- BeTe in F-43m: PET-OMAD-S (machine-learned potential) shear modulus (Hill average) 38.56 GPa, Young's modulus (Hill average) 94.83 GPa, elastic constant C11 94.87 GPa, elastic constant C12 40.25 GPa, elastic constant C44 48.59 GPa, highest zone-centre vibration of the computed cell 543.2 cm⁻¹; vs expt.: BeTe (F-43m): C11 89 GPa (film, Raman frequencies of folded acoustic phonons)
- SnSi3 in P-4m2: GGA-PBEsol shear modulus (Hill average) 45.95 GPa, Young's modulus (Hill average) 114.7 GPa, highest zone-centre vibration of the computed cell 452.6 cm⁻¹, energy of mixing from Sn and Si in the Fd-3m structure 114.4 meV/atom, Poisson's ratio (Hill average) 0.247, longitudinal speed of sound in a polycrystal 6.146 km/s
- SrCa2NBi in P4/mmm: GGA-PBEsol shear modulus (Hill average) 45.80 GPa, Young's modulus (Hill average) 107.4 GPa, highest zone-centre vibration of the computed cell 408.7 cm⁻¹, Poisson's ratio (Hill average) 0.173, longitudinal speed of sound in a polycrystal 4.677 km/s, transverse speed of sound in a polycrystal 2.942 km/s
- C15 Laves phase Pd2Ba: PET-OMAD-S (machine-learned potential) shear modulus (Hill average) 29.09 GPa, Young's modulus (Hill average) 77.93 GPa, elastic constant C11 108.5 GPa, elastic constant C12 67.08 GPa, elastic constant C44 36.50 GPa, Poisson's ratio (Hill average) 0.339